r2SCAN gives AuPd2 (C2/c) a volume of 15.8 Å³ per atom.

r2SCAN+rVV10 predicts that CoSBr (Pmmn) has an electron mass within layers of 0.49 m_e, an electron density of states mass of 1.7 m_e, an effective density of conduction states at 300 K of 5.5e+19 per cm³, a distance to the next conduction band of 0.00 eV, a hole mass of 0.29 m_e and a hole mass within layers of 0.20 m_e.

r2SCAN+rVV10 predicts that NO2SbF6 (Cmmm) has a mean electron mass of 9.30 electron masses.

r2SCAN+rVV10 shifted to the HSE06 gap predicts that Ba2PCl (R-3m) has a refractive index at 589 nm (across c) of 2.67 and a refractive index at 589 nm (along c) of 2.65.

HSE06 gives MgCr2O4 (Cmcm) a calculated least direct gap of 4.52 eV. In the lab, MgCr2O4 (Fd-3m) shows a band gap of 2.98 eV (nanostructure).

r2SCAN+rVV10 gives CuTe (P4/nmm) a colour CIELAB (L*) of 80, a colour CIELAB (a*) of 2, a colour CIELAB (b*) of 63 and a colour CIELAB (C*) of 63.

r2SCAN gives pyrite-type FeSe2 a mean electron mass of 0.36 electron masses.

r2SCAN+rVV10 shifted to the HSE06 gap predicts that C44H26 (P-1) has a refractive index at long wavelengths of 2.12, an electronic permittivity of 4.51, a refractive index at 589 nm of 2.43, a birefringence at long wavelengths of 0.851, a birefringence at 589 nm of 1.384 and an onset of direct absorption at 1 per μm of 2.46 eV.

r2SCAN gives Pd3PbNa4O8 (C2/m) an electrons per atom (filled shells, Pb 6s) of 1.0, a band centre from the valence band top (filled shells, Pb 6s) of -7.58 eV, an electrons per atom (filled shells, Pb 6p) of 0.9, a band centre from the valence band top (filled shells, Pb 6p) of -4.36 eV, an electrons per atom (filled shells, Pd 4d) of 8.3 and a band centre from the valence band top (filled shells, Pd 4d) of -2.65 eV.

r2SCAN+rVV10 gives SnI2 (P63mc) a distance to the next valence band of 0.45 eV.

r2SCAN+rVV10 gives CuK2AsBr6 (Fm-3m) a distance to the next valence band of 0.49 eV.

r2SCAN predicts that Sn3ZnNi4Ca2 (P-4m2) has an energy of formation of -0.36 eV per atom.

r2SCAN predicts that In3TlEu2 (P3m1) has a mean Bader basin volume (Eu) of 22.6 Å³, a mean Bader basin volume (Tl) of 33.5 Å³ and a mean Bader basin volume (In) of 30.9 Å³.

r2SCAN predicts that Ga3ZnAu4La2 (P-4m2) has a quadrupole coupling size (Zn) of 0.842 MHz and a highest NQR line (Zn) of 0.253 MHz.

r2SCAN+U+rVV10 predicts that Fe2BaI8 (C2/m) has a sizes of spin moments (with spin-orbit coupling, Fe) of 3.80 μB.

HSE06 predicts that NaSiON (Pca2_1) has a calculated least direct gap of 5.64 eV and a calculated band gap with spin-orbit coupling of 5.64 eV.

r2SCAN predicts that CuNiGe (P4/nmm) (remark: elastically unstable) has an elastic constant (C11) of 182 GPa, an elastic constant (C12) of 113 GPa, an elastic constant (C13) of 113 GPa, an elastic constant (C33) of 266 GPa, an elastic constant (C44) of -9.6 GPa and an elastic constant (C66) of 49.8 GPa.

r2SCAN gives NbHfC (Pmn2_1) a calculated band gap of 0.00 eV.

r2SCAN gives ZnRu5Sc2B2 (P4/mbm) a density of 8.69 g/cm³.

r2SCAN+U predicts that KMoS2O8 (P-3) has a volume of 14.0 Å³ per atom.

r2SCAN+U predicts that Fe2MgO5 (Cmcm) has a mean Bader basin volume (Mg) of 4.7 Å³, a mean Bader basin volume (Fe) of 7.1 Å³ and a mean Bader basin volume (O) of 13.8 Å³.

r2SCAN gives Zn4VNb (F-43m) a unscreened plasma energy of free electrons of 2.85 eV, a lowest plasmon of 15.76 eV, a sunlight absorbed by an opaque piece of 43 %, a daylight through a 10 nm film of 18 % and a mean interband ε2 from 800 to 2500 nm of 37.

r2SCAN predicts that GaRu5Hf2B2 (P4/mbm) has a plasma frequency of 3.57 eV, a rms Fermi velocity of 3.30 ×10⁵ m/s, a resistivity times mean free path of 14.7 ×10⁻¹⁶ Ω m², a lowest plasma frequency of 2.73 eV, a highest plasma frequency of 4.82 eV and a resistivity times mean free path along best axis of 9.11 ×10⁻¹⁶ Ω m².

r2SCAN+rVV10 predicts that C6H4BO2Cl (C2/c) has an electron density of states mass of 3.6 m_e, an effective density of conduction states at 300 K of 1.7e+20 per cm³, a distance to the next conduction band of 0.06 eV, a hole mass of 2.9 m_e, a hole density of states mass of 5.5 m_e and an effective density of valence states at 300 K of 3.3e+20 per cm³.